{"formula": "NiAl", "sg": "#221", "case": "off-center substitutional O on the Ni site, CsCl-type structure, 108-site supercell", "xc": "r²SCAN", "Bader charge of O [e]": -1.71, "shortest O-Al distance [Å]": 1.98, "displacement of O off the lattice site [Å]": 1.17, "coordination number of O": 5, "relaxation volume [Å³]": 0.8, "lowest principal value of the elastic dipole tensor [eV]": 0.3}
{"formula": "WSi₂", "sg": "#139", "case": "C11b phase, under uniaxial tensile stress along [110]", "xc": "RPBE", "remark": "past the first instability in r2SCAN", "true tensile stress (at 27.5% tensile strain) [GPa]": 38.3}
{"formula": "amorphous form of InGaZnO₄", "case": "H atom (of a hydroxyl; nearest O at 1.042 and 1.43 Å; its O has Ga at 1.84 Å (which has 4 O), In at 2.12 Å (5 O)) at interstitial H (charge +1; as a hydroxyl; nearest metals Ga at 2.3 Å, In at 2.7 Å, In at 2.8 Å, Ga at 2.8 Å and In at 3.0 Å)", "xc": "r²SCAN", "remark": "such values missed their lab check, which had only other elements; a learned potential made the glass", "quadrupole coupling C_Q of ²H [MHz]": 0.117, "field-gradient asymmetry η": 0.15}
{"formula": "α-Ga₂O₃", "case": "As(O), -1 charge state, 1 × 10²⁰ defects per cm³, excluding phonon scattering by free carriers", "xc": "r²SCAN + T-matrix and Boltzmann transport", "remark": "this method missed its lab check on dopants that give free carriers; the defect's scattering is probably a little low", "lattice thermal conductivity at 300 K (perpendicular to c) [W/(m K)]": 11.1, "lattice thermal conductivity at 300 K (along c) [W/(m K)]": 12.0}
{"formula": "NiSi₂", "case": "close-packed B-type step (triangular microfacet) on the (111) surface, fluorite structure, unreconstructed, terrace ending in a whole Si-Ni-Si layer, one layer high, from the vicinal (221) surface with terraces 11.0 Å wide, second lowest-energy edge termination in PBEsol at midway chemical potentials, whose least coordinated atom is Ni with 4 neighbours, with 1 fewer Si atom per period than the crystal and its terraces would have, for the Si atom with 8 neighbours within 2.80 Å", "xc": "PBEsol", "outward displacement from the bulk site (normal to the vicinal surface) [Å]": 0.06, "mean change in its bond lengths from the bulk [%]": 0.4}
{"formula": "product complex for the gas-phase silylation reaction MoOF₄ + SiH₄ → MoO(SiH₃)F₃ + HF", "case": "singlet spin state", "xc": "r²SCAN-D4//ωB97X-D3(BJ)", "remark": "not checked against measurements", "enthalpy at 298 K relative to the separated reactants [kJ/mol]": 90.1}
{"formula": "bare amorphous HfO2", "case": "reaction Hf(tfac)4* + 4 H* (on O) → Hf vacancy holding 4 H + Hf(tfac)4(g) (tfac = trifluoroacetylacetonate) at a top Hf atom (originally bonded to 5 O), 1.19 nm² cell", "xc": "rev-vdW-DF2//r²SCAN+rVV10", "remark": "not checked against measurements; a state may be metastable; crowded by its periodic images; one patch of a glass that a learned potential made", "desorption energy of the etch product [eV]": 1.86}
{"formula": "NiSi", "sg": "#62", "measured": "formation enthalpy -86.3 kJ/mol", "xc": "PBEsol on rescaled r²SCAN geometries", "energy of formation [eV per atom]": -0.59}
{"formula": "F at the asymmetric 52.2° grain boundary (3 -4 0)/(2 -11 10) (Σ75) in fcc Cu", "case": "lowest arrangement found, 2.09 solute atoms per nm²", "xc": "PBEsol + Landauer transport", "remark": "the same calculation in r2SCAN missed its lab check on pure metals' clean boundaries", "specific resistance [fΩ m²]": 0.329, "mean electron reflection probability [%]": 27.8, "Landauer conductance per area [×10¹⁵ S/m²]": 0.8442}
{"formula": "initially bare W(110), then modified (added F: 1.2 per nm²)", "case": "recoil ejection of F from the surface, kick along the outward normal to the F atom, which has 2 F-W bonds to the surface and is outermost, 0.85 nm² cell at 0 K", "xc": "r²SCAN molecular dynamics", "remark": "not checked against measurements; the fragment may still share charge with the slab where its flight was stopped", "outward kinetic energy left to the F once it has escaped (estimated after a recoil of 5.294 eV) [eV]": 0.14}
{"formula": "the aqueous cleavage of the Si-N bond of SiH2(NH2)-NHSiH3 (a cluster model of hydrogen-rich nitride or polysilazane) by HF with H3O⁺", "case": "3 further explicit waters, etchant at 1 mol/L, its parts already together, associative path", "xc": "ωB97M-V/C-PCM//B3LYP-D4", "remark": "this method missed its lab check; the change with temperature is unreliable; probably overstates the barrier, as another protonated group would leave first; ωB97M-V's Si-N barriers are far below those from measured etch rates", "log10 of the Eyring rate per bond in s⁻¹ (80 °C, 1 mol/L of preassociated etchant)": 9.6}
{"formula": "MoO₂F₂* + H* → MoO₂F* + HF* step on the (110) surface of Mo", "xc": "rev-vdW-DF2", "remark": "this method puts whole depositions too far uphill", "reaction energy (each species adsorbed separately) [eV]": 1.41}
{"formula": "Si₃N₄", "case": "nitrogen recoil atom, β-Si₃N₄ structure, PKA on a threefold axis, coordinated by 3 Si, 182-atom supercell, T = 0 K, recoil direction [-0.01 0.26 -0.26 -1], 64° from the direction to a bonded neighbor, impact parameter 1.5 Å with the N atom 2.4 Å ahead", "xc": "r²SCAN molecular dynamics", "remark": "not checked against measurements", "energy stored in the relaxed damage (after a recoil of 17.2 eV) [eV]": 8.38}
{"formula": "Al(CH3)3Cl adsorbed on Al-terminated θ-CuAl2(001)", "xc": "RPBE//rev-vdW-DF2", "remark": "the same calculation in rev-vdW-DF2 missed its lab check; some starts fell apart, so it may be short-lived", "formation energy (against Al(s), CH4(g), HCl(g) and H2(g)) [eV]": 0.58}
{"formula": "quartz (SiO₂)", "sg": "#154", "case": "Ge(Si), charge -1, spin 1/2, about C1 symmetry, nucleus: O with 2 Si at 1.61 Å, 3.43 Å from the atom with the most spin", "xc": "HSE06", "remark": "a lower, rearranged state exists", "isotropic ¹⁷O hyperfine coupling a [MHz]": -9.90, "axial ¹⁷O hyperfine coupling b (A∥ = a + 2b) [MHz]": -0.96, "quadrupole coupling eQVzz/h of ¹⁷O [MHz]": -5.49, "field-gradient asymmetry η": 0.18, "net spin on the atom (in its Voronoi cell) [electrons]": 0.020, "net s spin on the atom (in its PAW sphere) [electrons]": 0.001}
{"formula": "a-InGaZnO (In:Ga:Zn = 4:1:1)", "case": "Ga atom (bonded to 4 O; 3.03 Å from the defect) at interstitial H (charge -1; as a hydroxyl; nearest metals In at 2.4 Å, In at 2.4 Å, In at 2.5 Å, In at 2.9 Å and Ga at 3.0 Å)", "xc": "LAK on r²SCAN geometries", "remark": "such values missed their lab check; a learned potential made the glass; metals trap two of the electrons, and in HSE06 such forms are almost never as stable as charge +1; includes a lasting rearrangement of the glass", "quadrupole coupling C_Q of ⁷¹Ga [MHz]": 6.0}
{"formula": "rutile SnO₂", "case": "Fe(Sn), charge -1, spin 5/2, about D2h symmetry, nucleus: Sn with 6 O at 2.04 to 2.09 Å, 3.16 Å from the atom with the most spin, mean of 2 alike", "xc": "HSE06", "remark": "the isotropic part lacks core polarization", "principal ¹¹⁹Sn hyperfine value (smallest in size) [MHz]": -9.05, "principal ¹¹⁹Sn hyperfine value (middle in size) [MHz]": -10.8, "principal ¹¹⁹Sn hyperfine value (largest in size) [MHz]": -13.0}
{"formula": "an O vacancy near the interface of amorphous Al2O3 on bixbyite In2O3(001)", "case": "0.0 Å into the amorphous Al2O3 from interface 2, total charge +1, reaction: H in the O vacancy → the vacancy + H on a nearby anion", "xc": "r²SCAN + transition-state theory with a kT/h prefactor", "remark": "one path at one site in one model; the products have a lower arrangement; not checked against measurements", "log10 of the zero-point-corrected reverse rate per second (at 125 °C)": 3.2, "log10 of the zero-point-corrected reverse rate per second (at 400 °C)": 7.4}
{"formula": "gas-phase ion-pair formation e⁻ + SiH3Me → SiH2Me⁺ + H⁻ + e⁻", "xc": "B2GP-PLYP-D3(BJ)//ωB97X-D3(BJ)", "remark": "not checked against measurements", "thermochemical threshold energy at 0 K [eV]": 10.62}
{"formula": "gaseous LiH", "case": "name: lithium hydride", "xc": "B2GP-PLYP-D3(BJ)//ωB97X-D3(BJ)", "remark": "not checked against measurements", "vertical ionization energy [eV]": 7.97, "adiabatic ionization energy (the cation is in loosely held pieces) [eV]": 7.61, "vertical electron affinity [eV]": 0.28}
{"formula": "NbPtSi", "sg": "#62", "case": "after r2SCAN structural relaxation, unit cell with b < a < c", "xc": "LAK", "ballistic conductance per area (across the (111) plane) [×10¹⁵ S/m²]": 0.378}
{"formula": "otherwise H-passivated Si(001)-(2×1) surface", "case": "band of the wag of AsH2 bonded to Ge (one mode per cell) at the reacting site after the step AsH3(g) → AsH2* + H* (at the two atoms of one dimer (bare Ge and bare Ge)), supercell cross-section 2.4 nm²", "xc": "rev-vdW-DF2", "remark": "not checked against measurements; the product may have lower forms", "infrared intensity (per cell, field normal to the surface) [km/mol]": 6.4}
{"formula": "extrinsic stacking fault on (1 1 1) with displacement vector 1/6[1 1 -2] on each of two planes in fcc Rh", "xc": "r²SCAN", "radius of the largest interstitial hole, to the nearest nucleus [Å]": 1.90}
{"formula": "the gas-phase dissociative electron attachment e⁻ + SiF2(OH)2 → SiF2(OH) + OH⁻", "xc": "PBE0-D3(BJ)//ωB97X-D3(BJ)", "remark": "not checked against measurements", "thermochemical threshold energy at 0 K [eV]": 4.10}